Within MS2, EuGe2-type BaSi₂ (at a pressure of 2 GPa) is found to have a mean atomic volume of 24 A^3/atom. As measured, BaSi2 (P-3m1) at ambient pressure has a volume of 25.20 Å³/atom (diffraction).
Within WC, cubic Cs₂CdSnI₆ (Fm-3m, cubic) (remark: without LO-TO splitting) is found to have a top zone-centre optical mode of 128 1/cm.
Within SCAN+rVV10, tetragonal La₃AlO (P4/mmm, tetragonal) is found to have a mean density of states in a window of roughly ±0.2 eV centred on EF of 0.859 states/eV per atom.
trigonal BaCu₂GeS₄ (P3₁21, trigonal) (biaxial ε∥ = +1.6%, (0001) plane) was studied in DFT-PBEsol (remark: doubtful), where its mean clamped-ion dielectric constant equals 8.527 and its directionally averaged long-wavelength refractive index equals 2.920.
Within SevenNet-l3i5+D3(BJ) (machine-learned potential), rhombohedral Zn₂TiSnO₆ (R3, rhombohedral) (fixed Zn₂TiGeO₆ cell) is found to have a lowest optical-branch frequency at the BZ center (negative for an imaginary mode) of 124.1 1/cm.
Within DFT-HSE06, orthorhombic ScNbO₄ (Cmc2₁, orthorhombic) (biaxial ε∥ = +1.6%, (001) plane) is found to have a mean atomic volume of 13 A^3/atom.
trigonal BaInBi (P3m1, trigonal) was studied in DFT-HSE06, where its electron band mass equals 0.18 m_e.
trigonal InAl₅P₃N₃ (P3m1, trigonal) was studied in HISS, where its theoretical lowest direct bandgap equals 0.568 eV.
Within MS-PBEl, hexagonal Ti₆In₂P (P-62m, hexagonal) is found to have a mean atomic volume of 18 A^3/atom.
Within Stillinger-Weber (force field), trigonal HgZn₃Se₃Te (P3m1, trigonal) is found to have a compression modulus of 67 GPa.
orthorhombic CdHg₃STe₃ (Amm2, orthorhombic) was studied in DFT-PBEsol, where its GH equals 13.60 GPa, its Hill-averaged Young's modulus equals 37.05 GPa, its Poisson's ratio from the Hill-averaged bulk and shear moduli equals 0.362, its longitudinal wave speed cL in a polycrystal equals 2.928 km s⁻¹, its shear sound speed (polycrystalline) equals 1.362 km s⁻¹ and its Debye temperature (elastic) equals 143.9 K.
Within MACE-MPA-0 (machine-learned potential), orthorhombic Hf₃TiIn (Imm2, orthorhombic) ([100] axis strained uniaxially by +2%) (remark: without LO-TO splitting) is found to have a top zone-centre optical mode of 166 1/cm.
Within DFT-HSE06, tetragonal ScPtPd₂ (P4/mmm, tetragonal) (at a pressure of 10 GPa) is found to have a mean density of states in a window of roughly ±0.2 eV centred on EF of 0.398 states/eV per atom and an average vF of 5.921 10⁵ m/s.
Within DFT (LDA), triclinic Cd₂HgS₂Se (P1, triclinic) (remark: doubtful: it includes the strain energy of another functional's geometry) is found to have a ΔEf of -0.4 eV per atom.
hexagonal YAgSi (P6₃mc, hexagonal) was studied in DFT-r2SCAN (remark: doubtful), where its phonon-limited basal-plane resistivity at 300 K equals 37.72 μΩ cm, its phonon-limited electrical resistivity ρc at 300 K equals 132.2 μΩ cm, its λe-ph equals 0.119 and its electron MFP at 300 K equals 24.41 nm.
Within BLYP, cubic Sr₂LaFeO₆ (Fm-3m, cubic) (remark: not the ground state) is found to have a single-crystal elastic constant C11 of 219.1 GPa, a single-crystal elastic constant C12 of 72.91 GPa, a single-crystal elastic constant C44 of -48.54 GPa and a largest local magnetic moment (spin contribution) of 2.451 μB.
monoclinic GaAl₄Sb₅ (Cm, monoclinic) was studied in PET-OMat-S+D3(BJ) (machine-learned potential), where its GH equals 28.24 GPa, its Hill-averaged Young's modulus equals 71.85 GPa, its Poisson's ratio from the Hill-averaged bulk and shear moduli equals 0.272, its empirical Vickers hardness estimate equals 4.264 GPa, its longitudinal wave speed cL in a polycrystal equals 4.482 km s⁻¹ and its shear sound speed (polycrystalline) equals 2.507 km s⁻¹.
Within DFT-PBEsol, tetragonal LiSr₂AgO₄ (P4/mmm, tetragonal) (remark: doubtful) is found to have an ε(0) of 14.
monoclinic Bi₂Se₂IBr (Pm, monoclinic) ([001] axis strained uniaxially by +2.4%) was studied in MACE-MPA-0+D3(BJ) (machine-learned potential) (remark: without LO-TO splitting), where its top zone-centre optical mode equals 174 1/cm.
cubic Rh₇Ga (Fm-3m, cubic) was studied in DFT (LDA) (remark: doubtful), where its mean density of states in a window of roughly ±0.2 eV centred on EF equals 1.124 states/eV per atom.
rhombohedral Y₂In₂S (R-3m, rhombohedral) was studied in DFT-r2SCAN, where its mean atomic volume equals 27 A^3/atom.
Ti2TaMoNb2C6 (C2) was studied in DFT-PBEsol (remark: doubtful: it relaxed to a cell whose proportions differ from the given one's by over 8%), where its compression modulus equals 314 GPa.
monoclinic Ni₉Cu₂Ag (C2/m, monoclinic) was studied in HSEsol, where its mean atomic volume equals 11 A^3/atom.
Within DFT-PBEsol, cubic TiMnRhSn (F-43m, cubic) (fixed TiMnRhGe cell) (remark: without LO-TO splitting) is found to have a top zone-centre optical mode of 300 1/cm.
Within DFT-r2SCAN, trigonal B₃GaP₄ (P3m1, trigonal) is found to have a mean atomic volume of 14 A^3/atom.
Within DFT-PBEsol, rhombohedral LaNiZnGa (R3m, rhombohedral) is found to have a mean atomic volume of 19 A^3/atom.
Ga5AlP4As2 (P3m1) was studied in SCAN, where its theoretical lowest direct bandgap equals 1.206 eV.
rhombohedral Ba₂SrCa₃As₆ (R32, rhombohedral) was studied in DFT (LDA), where its shear sound speed (polycrystalline) equals 2.419 km s⁻¹ and its Debye temperature (elastic) equals 262.2 K.
monoclinic Au₂CaSnSe₂Te₂ (C2, monoclinic) was studied in LMBJ, where its harmonic average of the effective mass of holes over crystal directions equals 0.849 m_e.
trigonal PtAl₅ (P-3m1, trigonal) was studied in DFT (LDA), where its mean atomic volume equals 15 A^3/atom.
Within DFT (LDA), hexagonal YZrB₄ (P6/mmm, hexagonal) is found to have a mean density of states in a window of roughly ±0.2 eV centred on EF of 0.233 states/eV per atom, a GH of 210.5 GPa, a Hill-averaged Young's modulus of 478.1 GPa, a single-crystal elastic constant C11 of 509.5 GPa, a single-crystal elastic constant C12 of 48.58 GPa and a single-crystal elastic constant C13 of 110.2 GPa.
Within MACE-MPA-0 (machine-learned potential), tetragonal LaPdGa₃ (I4mm, tetragonal) is found to have a single-crystal elastic constant C44 of 40.85 GPa, a Poisson's ratio from the Hill-averaged bulk and shear moduli of 0.317, a longitudinal wave speed cL in a polycrystal of 4.009 km s⁻¹, a shear sound speed (polycrystalline) of 2.077 km s⁻¹ and a Debye temperature (elastic) of 252.7 K.